Computed values

[DFT-r2SCAN] AcH2 (Fm-3m): electrical resistivity due to phonon scattering at 300 K in the direction of highest conductivity, calculated with r²SCAN = 19.97 μΩ-cm, r2SCAN electrical resistivity anisotropy ratio (max/min) = 1.00, r2SCAN electron-phonon resistivity at 77 K in the Ziman approximation = 3.86 μΩ-cm, r2SCAN phonon-limited TCR at 300 K = 0.399 % per K, r2SCAN Drude scattering time τ at 300 K = 14.8 fs, intraband plasma energy at the r2SCAN level = 4.07 eV
[DFT-r2SCAN] IrSnCdO6 (P312): modulus of elasticity in shear = 48 GPa, Young modulus = 127 GPa
[r2SCAN+rVV10] BaBS3 (P1): magnetic moment per atom = 0.00 μB/atom
[DFT-r2SCAN] Nb3Ta3SrBa4CsO18 (Pmm2): theoretical E_gap = 0.00 eV
[r2SCAN, from the Fermi surface] Ni4SrP12 (Im-3): average unscreened plasma frequency = 2.38 eV
[strained cells' stresses (r2SCAN+rVV10)] ZnHgAs4 (P4_1), temperature: 600, bands: hse06, carriers: electrons, doping: 19: P-wave modulus M as provided to AMSET = 96 GPa
[DFT-r2SCAN] PdNi2Fe (P4/mmm): E_form = -0.10 eV per atom
[DFT-r2SCAN] Al14Zn3Ta2Ge (R-3m): spectral width of the hyperbolic region = 0.00 eV, C* = 1, L* = 93, a* = 0.00, CIE 1976 colour parameter b* = 1, minimum principal-axis plasma energy ħω_p,min = 3.04 eV
[DFT-r2SCAN] AlScO3 (Pna2_1): K0 = 178 GPa; vs experiment: AlScO3 (orthorhombic perovskite, Pnma): bulk modulus = 232 GPa (298 K)
[DFT-r2SCAN] BeLi2GeS4 (C222_1): atomic volume = 19.0 Å^3/atom
[an independent-particle absorption spectrum (r2SCAN, shifted to HSE06's gap)] KBeInSiS4 (C2): theoretical absorption onset relative to the band gap = 0.27 eV, optical anisotropy Δn (589 nm) = 0.132, refractive index at 589 nm = 2.35
[DFT-HSE06] LiAsSe2 (Cc): theoretical E_gap = 1.12 eV; vs experiment: band gap = 1.11 eV (powder)
[rev-vdW-DF2] Mo2LiNaO2Br2F8 (P-1): E_form = -2.31 eV per atom
[r2SCAN+rVV10] CaGe5(P2Se6)3 (P1): D_calc = 4.44 g cm⁻³, E_hull (compound itself excluded from the hull) = 46 meV atom⁻¹, crystal binding energy relative to isolated atoms = 3.39 eV per atom
[r2SCAN+rVV10] Pd3P4S2 (Pbca), (100) face: valence band maximum below the vacuum level = 5.77 eV
[DFT-HSE06] YNbO3 (Pca21): theoretical E_gap = 2.23 eV